LDA gives Rb2AgInCl6 double perovskite (-1.5% (001) biaxial strain) a calculated smallest direct gap of 0.604 eV. r2SCAN+D3(BJ) predicts that MgZnO2 in P-6m2 (-0.75% (10-10) biaxial strain) has a cell volume per atom of 11.0 Å³ per atom. PET-OMat-S (machine-learned potential) predicts that PtIrGe2 in Pmc21 (ε_biax = +1.6% in the (001) plane, all other strains zero) has an E_strained − E_unstrained of 7.800 meV atom⁻¹ and a half-trace of the in-plane stress tensor (compression negative) of 4.511 GPa. Stillinger-Weber (force field) gives a nanosheet of WMoSe4 (-0.5% in-plane biaxial strain) an E_strained − E_unstrained of 0.755 meV atom⁻¹ and a mean in-plane stress (σ_xx + σ_yy)/2 (negative in compression) of -0.758 N/m. In experiments on MgTiO3 (R-3), the highest zone-centre phonon is 714 cm⁻¹ (powder, 293 K, Raman spectroscopy). rev-vdW-DF2 predicts that geikielite (MgTiO3) (remark: without LO-TO splitting) has an ω_max(Γ) of 686 cm^-1. LDA predicts that BaCo2AsPO8 in R3 has a magnetic moment of 0.46 μB/atom. In experiments on unstrained BiSbO4 (C2/c), the volume is 12.86 Å³/atom (293 K, diffraction). GGA-PBEsol predicts that BiSbO4 in Cmmm (-1.6% (001) biaxial strain) has a cell volume per atom of 14.0 Å³ per atom. GGA-PBEsol predicts that Ti3MoSi4 in Pmmm has a bulk modulus B of 158 GPa.